Simulation summary

At the vdW-DF-cx level, ScNbRu4 (F-43m) shows a heat of formation of -0.2 eV atom⁻¹.
According to r2SCAN meta-GGA, LaMn₂Ga₂ (I4/mmm, No. 139) (remark: not the ground state) has a heat of formation of -0.4 eV atom⁻¹.
At the LAK level, ilmenite-type ZnGeO3 (R-3) shows a heat of formation of -1.8 eV atom⁻¹.
At the PBEsol+D3 level, Ba₂AuP (R3̄m, No. 166) shows a heat of formation of -0.8 eV atom⁻¹.
According to PET-MAD-S 1.6 (machine-learned potential), CaSF (C2/m) has a heat of formation of -2.9 eV atom⁻¹.
According to r²SCAN+rVV10, ZrPt5As (P4/mmm) has a heat of formation of -0.8 eV atom⁻¹.
According to HSE06 hybrid DFT, TiOs2Ge (Fm-3m) has a heat of formation of -0.6 eV atom⁻¹.
According to MACE-MPA-0 (machine-learned potential), NbAu₂ (P6/mmm, No. 191) has a heat of formation of -0.1 eV atom⁻¹.
At the HSE06 hybrid DFT level, Ag2Pd3Zn (P4/mmm) shows a heat of formation of -0.4 eV atom⁻¹.
At the GGA-PBEsol level, ordered Ba₁.₅Sr₀.₅MgP₂ (Cm, No. 8) shows a heat of formation of -1.0 eV atom⁻¹.
According to SG4, Zr₄Ag (I4/mmm, No. 139) has a heat of formation of -0.1 eV atom⁻¹.
At the HSE06 hybrid DFT level, Ga6P2AsSb3 (P3m1) shows a heat of formation of -0.3 eV atom⁻¹.
At the r2SCAN meta-GGA level, Y₂Ni₂Si (Immm, No. 71) shows a heat of formation of -0.7 eV atom⁻¹.
At the GGA-PBEsol level, TaTiW2 (Imm2) shows a heat of formation of -0.1 eV atom⁻¹.
According to DFT-LDA, MgCu₂SnTe₄ (P4̄2m, No. 111) has a heat of formation of -0.3 eV atom⁻¹.
According to r2SCAN meta-GGA, Sc₂TiCu₃ (Cmmm, No. 65) has a heat of formation of -0.2 eV atom⁻¹.
At the PET-OMAD-S+D3(BJ) (machine-learned potential) level, In₆P₂As₃Sb (P4̄m2, No. 115) shows a heat of formation of -0.1 eV atom⁻¹.
According to mBEEF, Rb₃K₂AgBiSb (R3m, No. 160) has a heat of formation of -0.5 eV atom⁻¹.
At the r2SCAN meta-GGA level, Na₆OPo₂ (P3̄m1, No. 164) shows a heat of formation of -1.1 eV atom⁻¹.
According to PET-OMat-S (machine-learned potential), Er₂CuAu (Fm3̄m, No. 225) has a heat of formation of -0.6 eV atom⁻¹.
According to GGA-PBEsol, Ba₄PBiO (I4mm, No. 107) has a heat of formation of -1.5 eV atom⁻¹.
According to PET-OMat-S (machine-learned potential), ordered ScZn₂Al₀.₅Ga₁.₅ (C222, No. 21) has a heat of formation of -0.3 eV atom⁻¹.
At the WC level, ordered Al₀.₂₅Ga₀.₇₅As₀.₅Sb₀.₅ (C2, No. 5) (remark: doubtful: it includes the strain energy of another functional's geometry) shows a heat of formation of -0.2 eV atom⁻¹.
According to PET-OMat-S (machine-learned potential), KBaP (F4̄3m, No. 216) has a heat of formation of -0.7 eV atom⁻¹.
According to r²SCAN+rVV10, CaGe4O9 (C2) has a heat of formation of -2.1 eV atom⁻¹.
At the r²SCAN+rVV10 level, ordered In₀.₄Ga₀.₆As₀.₂Sb₀.₈ (Imm2, No. 44) (remark: doubtful: it includes the strain energy of another functional's geometry) shows a heat of formation of -0.2 eV atom⁻¹.
At the AM05 level, HfPd (Cmcm, No. 63) shows a heat of formation of -0.7 eV atom⁻¹. In the lab, it shows a formation enthalpy of -134.8 kJ/mol (high-temperature mixing calorimetry at 1400 K).
At the MACE-MPA-0 (machine-learned potential) level, chalcopyrite AuInTe₂ shows a heat of formation of -0.3 eV atom⁻¹.
At the r2SCAN meta-GGA level, Rh₃In (I4/mmm, No. 139) shows a heat of formation of -0.2 eV atom⁻¹.
At the r2SCAN meta-GGA level, Ga₄AlN₃Sb₂ (R3m, No. 160) shows a heat of formation of -0.4 eV atom⁻¹.
According to GGA-PBEsol, antiperovskite Mg₃NSb has a heat of formation of -0.7 eV atom⁻¹.
According to optB86b-vdW, Rb₂ZrCl₂I₄ (C2/m, No. 12) (remark: doubtful: it includes the strain energy of another functional's geometry) has a heat of formation of -1.8 eV atom⁻¹.